DFT results

crystal; space group; system; theory; remark; result; observed
α-PbO2-type GeO2; Pbcn; -; rigid-ion Morse (force field); -; volume 9.3 Å³/atom; GeO2 (P42/mnm): volume 9.23 Å³/atom (diffraction)
CdZnSeTe; P3m1; -; PBEsol; without LO-TO splitting; highest zone-center phonon frequency 185 cm-1; -
cubic lead zirconium oxide; Pm-3m, No. 221; -; PBEsol; -; volume 14.2 Å³/atom; PbZrO3 (Pbam): volume 14.25 Å³/atom (300 K, diffraction)
wurtzite carborundum; -; +0.75% biaxial strain in the (0001) plane; PBE; -; "energy relative to the unstrained cell 2.021 meV/atom; mean in-plane stress, positive in tension 4.257 GPa"; -